Simulation summary

We ran PBE+U on barium cobalt tantalate (C2/m) and found that its magnetic moment per atom is 0.20 μ_B/atom. Measurements on Ba3CoTa2O9 (hexagonal (trigonal) triple perovskite, P-3m1) find a saturation moment per atom of 0.1033 μB (powder, 2.1 K, magnetisation isotherm).
We ran PBE on ferrosoferric oxide (Fd-3m) (pressure: 8 GPa) and found that its magnetic moment per atom is 0.57 μ_B/atom. Experimentally, Fe3O4 (cubic, Fd-3m) at ambient pressure has a saturation moment per atom of 0.571 μB.
When W2CoAl5 (P4/mmm) (+0.5% axial strain in the [100] direction) is calculated with LAK, the magnetic moment per atom is 0.25 μ_B/atom.
When ordered Nb0.5Ta0.5VO4 (Pm) (+0.5% equibiaxial strain in (001)) is calculated with revPBE, the magnetic moment per atom is 0.33 μ_B/atom.
When iron monoboride (Pnma) (+2.4% axial strain in the [010] direction) is calculated with WC, the magnetic moment per atom is 0.54 μ_B/atom. Experiment gives FeB (Pnma) a net moment of 0.55 μB/atom (from magnetic isotherms, on a polycrystal).
When Fe3WSb4 (P2/m) is calculated with SCAN, the magnetic moment per atom is 0.46 μ_B/atom.
When CoPd2Pt (Cm) is calculated with PBEsol, the magnetic moment per atom is 0.74 μ_B/atom.
When Co3Al9Si (P63/mmc) is calculated with PBE, the magnetic moment per atom is 0.00 μ_B/atom.
We ran PBEsol on TlTiOSe (Pmm2) and found that its magnetic moment per atom is 0.06 μ_B/atom.
When CoSi2 (Fm-3m) (on the lattice of RuSi2) is calculated with LDA, the magnetic moment per atom is 0.00 μ_B/atom.
When VSnHfSe6 (P3m1) is calculated with HSE06, the magnetic moment per atom is 0.11 μ_B/atom.
When rhombohedral BiFeO3 (R3c) (-2.25% biaxial strain in the (0001) plane) is calculated with PBEsol, the magnetic moment per atom is 0.00 μ_B/atom. In the lab, BiFeO3 (perovskite) shows a saturation moment per atom of 0.01 μB (in a saturating field, 5 K, weak ferromagnetism of canted antiferromagnet, epitaxial film, SQUID magnetometry).